Simulation summary

MoTiW2S8 (Pmm2)
functional: rVV10
density of states N(E) averaged over approximately E_F ± 0.4 eV: 0.306 states/eV per atom
G_VRH: 32.28 GPa
Young's modulus (Voigt–Reuss–Hill average): 81.39 GPa
ν_VRH: 0.261

VAl2 (P6/mmm)
functional: HSE06 hybrid DFT
calculated band-gap energy: 0.00 eV

NbMoN (P4/nmm)
functional: MACE-MPA-0 (machine-learned potential)
remark: without LO-TO splitting
ω_max(Γ): 455 cm^-1

L12 Pt3Fe, -1.6% biaxial strain in the (001) plane
functional: MVS
remark: not the ground state
magnetization M: 1.26 μ_B/atom
observed: unstrained Fe0.25Pt0.75 (alloy, Fm-3m): saturation moment per atom 0.94 μB (4.2 K, magnetization)

CuSr2 (Pnnm), on the lattice of Sr2Au
functional: vdW-DF-C09
lowest optical phonon frequency at Γ (imaginary shown as negative): 18.23 cm^-1

Cu2Ba2STeSe (Cm)
functional: DFT (PBEsol)
G_VRH: 23.99 GPa
Young's modulus (Voigt–Reuss–Hill average): 61.98 GPa
highest Γ-point phonon frequency of the simulation cell: 272.3 cm^-1
Ba2Cu2SSe2–Ba2Cu2STe2 mixing energy (C2/m endmembers as reference): 7.158 meV/atom
ν_VRH: 0.292
polycrystalline longitudinal sound velocity: 3.659 km s⁻¹

Al2Ga2N3As (P3m1), at 20 GPa
functional: HSE06 hybrid DFT
remark: without LO-TO splitting
ω_max(Γ): 785 cm^-1

Ni5Pt (P-6m2), +1.5% biaxial strain in the (0001) plane, other dimensions held
functional: HSE06 hybrid DFT
remark: doubtful
E_strain: 4.705 meV/atom
mean biaxial stress (tension positive): 5.945 GPa